PBE0 predicts that RbGeBrI$_2$ (Cm, no. 8) (+2.4% [001] uniaxial strain) has a calculated smallest direct gap of 2.186 eV.
DFT (PBEsol) predicts that Al$_2$CuSe$_4$ (Fd$\bar{3}$m, no. 227) has a lowest optical phonon at the zone centre (negative if imaginary) of 85.03 cm⁻¹.
PET-OMat-S (machine-learned potential) gives Ti3C2F (P-4m2) (+3.38% shear strain between [100] and [001]) an energy relative to the unstrained cell of 1.219 meV/atom and a shear stress of 1.289 GPa.
DFT (PBE) predicts that a two-dimensional crystal of GST-124 (+2% in-plane biaxial strain) (remark: doubtful: the gap is so narrow that the bands may be crossed or inverted) has a calculated band gap of 0.1 eV.
DFT (PBE) predicts that Sr5Al9 (R-3m) (-2% biaxial strain in the (0001) plane) has a volume of 25 Å³ per atom. Experiment gives unstrained Sr5Al9 (R-3m) a volume of 25.47 Å³/atom (diffraction).
GFN1-xTB (tight binding) gives anatase (titanium(IV) oxide) ((001) plane strained biaxially by +1.5%) an energy relative to the unstrained cell of 2.998 meV/atom and a mean in-plane stress, positive in tension of 3.119 GPa.
r2SCAN+SOC predicts that Ni$_3$CoGe$_2$Si$_2$ (Pm, no. 6) (+2.25% shear deformation between [001] and [010]) has a density of states within about 0.2 eV of the Fermi level of 0.265 states/eV per atom.
DFT (PBE) gives wurtzite boron monophosphide ((0001) plane strained biaxially by +2%) a static dielectric constant of 9. Measurements on unstrained BP (phase not stated) find a static permittivity of 11 (zero frequency).